Calculated properties

[PBEsol] HgCs2Te (space group Fm-3m): cell parameter a = 8.802 angstrom, ρ = 5.786 g cm⁻³, avg. NN distance r_NN = 3.811 angstrom
[PBE] monoclinic TaInO4: cell parameter a = 4.887 angstrom, unit cell dimension b = 5.881 angstrom, unit-cell parameter c = 5.226 angstrom, ρ = 7.957 g cm⁻³, avg. NN distance r_NN = 1.982 angstrom, interaxial angle β in the conventional cell = 91.35 deg; vs expt.: a = 4.832 Å (powder XRD, on the paper's own axes)
[PBEsol] ZrTi2N3 (space group P-3m1), at 2.5 GPa: cell parameter a = 3.051 angstrom, unit-cell parameter c = 7.472 angstrom, ρ = 6.313 g cm⁻³, avg. NN distance r_NN = 2.138 angstrom, minimum first-shell distance around Zr = 2.234 angstrom, longest Zr bond length in the first coordination shell = 2.234 angstrom
[r²SCAN] AlGaSc2O6 (space group Cm): cell parameter a = 11.81 angstrom, unit cell dimension b = 3.060 angstrom, unit-cell parameter c = 6.377 angstrom, ρ = 4.254 g cm⁻³, avg. NN distance r_NN = 1.924 angstrom, interaxial angle β in the conventional cell = 106.9 deg
[PBEsol] SnAuNi2 (space group Cmcm), -2.4% [100] uniaxial strain: cell parameter a = 5.921 angstrom, unit cell dimension b = 8.896 angstrom, unit-cell parameter c = 4.322 angstrom, ρ = 12.64 g cm⁻³, avg. NN distance r_NN = 2.597 angstrom, minimum first-shell distance around Sn = 2.594 angstrom
[PBEsol] SnCoLa2O6 (space group P4/mmm), pressurized to 3 GPa: cell parameter a = 3.917 angstrom, unit-cell parameter c = 7.884 angstrom, ρ = 7.572 g cm⁻³, avg. NN distance r_NN = 2.070 angstrom, minimum first-shell distance around Co = 1.909 angstrom, longest Co bond length in the first coordination shell = 1.958 angstrom
[PBEsol] MnTe (space group P6_3/mmc): cell parameter a = 3.988 angstrom, ρ = 7.053 g cm⁻³, avg. NN distance r_NN = 2.781 angstrom, minimum first-shell distance around Te = 2.781 angstrom, longest Te bond length in the first coordination shell = 2.781 angstrom; vs expt.: a = 4.143 Å (α, NiAs type, 293 K), density 6 g/cm³ (hexagonal, 298 K)
[PBEsol] RuFe2Pd (space group P4/mmm) (remark: not the ground state): cell parameter a = 2.973 angstrom, unit-cell parameter c = 5.884 angstrom, ρ = 10.19 g cm⁻³, avg. NN distance r_NN = 2.544 angstrom, minimum first-shell distance around Fe = 2.522 angstrom, longest Fe bond length in the first coordination shell = 3.095 angstrom
[PBE] SnGa2Ni2 (space group P-4c2): cell parameter a = 5.803 angstrom, unit-cell parameter c = 9.600 angstrom
[rVV10] MoTiS2Se2 (space group P3m1), biaxially strained by +4.5% in the (0001) plane: cell parameter a = 3.514 angstrom, unit-cell parameter c = 12.28 angstrom, ρ = 4.628 g cm⁻³, avg. NN distance r_NN = 2.531 angstrom, minimum first-shell distance around S = 2.459 angstrom, longest S bond length in the first coordination shell = 2.500 angstrom
[PBE] Si2GeO6 (space group C222), -2.4% biaxial strain in the (001) plane: cell parameter a = 5.043 angstrom, unit cell dimension b = 8.884 angstrom, unit-cell parameter c = 5.864 angstrom, ρ = 2.842 g cm⁻³, avg. NN distance r_NN = 1.632 angstrom, minimum first-shell distance around Ge = 1.739 angstrom
[PBEsol] Fe2BiLaO6 (space group R32): cell parameter a = 5.461 angstrom, unit-cell parameter c = 13.01 angstrom, ρ = 8.239 g cm⁻³, avg. NN distance r_NN = 2.031 angstrom, minimum first-shell distance around Fe = 1.932 angstrom, longest Fe bond length in the first coordination shell = 1.952 angstrom